First-principles data

According to DFT-r2SCAN, NiP₄ (#14) has an average volume per atom of 15.1 A^3/atom. According to the RPA on formation and cohesion (on r²SCAN's orbitals), MAX-phase GaV₂C has a formation energy in the random phase approximation of -0.559 eV per atom. According to HSE06, with r²SCAN's spin-orbit correction, ordered In₀.₂Al₀.₈Sb (#82) (light: sun, lifetime: 1, gap: HSE06, bands: semilocal) has a calculated absorber band gap in the cell of 1.53 eV. At the DFT-r2SCAN level, a (101̄3)-oriented surface of GaHf₄N₂ (#194) shows a work function φ of 3.94 eV. At the DFT-r2SCAN level, KNaSO4 (P3m1) shows an enthalpy of formation of -2.00 eV per atom. According to r²SCAN+DMFT on the frontier bands at 600 K, paramagnetic, V₂SrO₅ (#59) has an E_g (paramagnetic, frontier-band DMFT) of 1.86 eV and a long-lived local moment from DMFT on the frontier bands of 1 μ_B. At the DFT-r2SCAN level, the (0001) surface of Fe7Co2 (P-3m1) shows a surface energy γ of 2.83 J/m^2. At the DFT-r2SCAN level, IrY₃ (#62) shows a ρ of 7.01 g/cc, an energy relative to competing phases of 2 meV/atom, a cohesive energy of the solid of 5.47 eV per atom and a total density of states (TDOS) at E_F of 0.98 per eV per atom. According to DFT-HSE06, YBiO3 (R3c) has a calculated energy band gap of 4.25 eV. As measured, YBiO3 (defective fluorite-type cubic, Fm-3m) has a smallest direct gap of 3.6 eV (film, spectroscopic ellipsometry and optical transmission). According to DFT-r2SCAN, SrIr4B4 (P42/n) has an enthalpy of formation of -0.53 eV per atom. According to DFT-r2SCAN, a (110)-oriented surface of Sn₄S₅ (#87) has a work function φ of 4.88 eV. At the DFT-r2SCAN level, Rh2Ge3 (R-3c) shows an average volume per atom of 17.7 A^3/atom.